orthorhombic Y₂SeO₅ (space group Aem2) by SG4 -> calculated smallest direct gap 3.271 eV
low cristobalite (SiO₂), +4.5% [001]/[110] shear strain by DD-RSH-CAM -> calculated smallest direct gap 10.73 eV [experiment: unstrained SiO2 (P42/mnm): optical gap 8.75 eV (single crystal, 290 K, optical absorption threshold)]
HgTe (space group P3221) by HSE -> calculated smallest direct gap 1.460 eV, median energy of the optical transitions 3.691 eV [experiment: HgTe (F-43m): band gap 0.0 eV (300 K)]
triclinic SnAg₂SrS₃Se (space group P1), +1.5% [010] uniaxial strain, lateral dimensions fixed by GGA-PBEsol (remark: doubtful: a control may not isolate what it is meant to, or may not be quite as described) -> calculated smallest direct gap 0.948 eV
monoclinic Pb₆S₂SeTe₃ (space group C2/m) by GW (G0W0@HSE06) -> calculated smallest direct gap 1.081 eV
rhombohedral Ti₃La₄O₁₂ (space group R-3) by GW (G0W0@HSE06) -> calculated smallest direct gap 4.979 eV [experiment: band gap 3.9 eV (powder, diffuse reflectance)]
YAgTe2 (space group P-3m1) by HSE -> calculated smallest direct gap 1.692 eV
Mg2ZrGeO6 (space group R3) by r²SCAN -> calculated smallest direct gap 4.909 eV
rhombohedral Pb₂K₂AsP (space group R3m) by evGW0@r2SCAN -> calculated smallest direct gap 0.641 eV
rhombohedral LiK₂Rb₃Sb₂ (space group R-3m) by DD-RSH-CAM -> calculated smallest direct gap 1.658 eV
monoclinic Cd₂AgCu₃Si₂Te₈ (space group C2) by OFR2 -> calculated smallest direct gap 0.458 eV
tetragonal In₃Ru (space group P4₂/mnm), ε_biax = -1.5% in the (110) plane by r²SCAN -> calculated smallest direct gap 0.612 eV
monoclinic TaYO₄ (space group P2/c), lattice parameters set to TiTaO₄ values by HSE -> calculated smallest direct gap 5.827 eV [experiment: unstrained TaYO4 (C2/c): band gap 5.0 eV (transmittance)]
tetragonal Au₂Ca₂STeF₂ (space group P4mm) by HSE -> calculated smallest direct gap 1.088 eV
monoclinic C₁₀H₆O₆ (space group C2/c), at a pressure of 1 GPa by HISS -> calculated smallest direct gap 3.461 eV
Sn3Si2GeN8 (space group Cm), at 10 GPa by evGW0@PBEsol -> calculated smallest direct gap 2.411 eV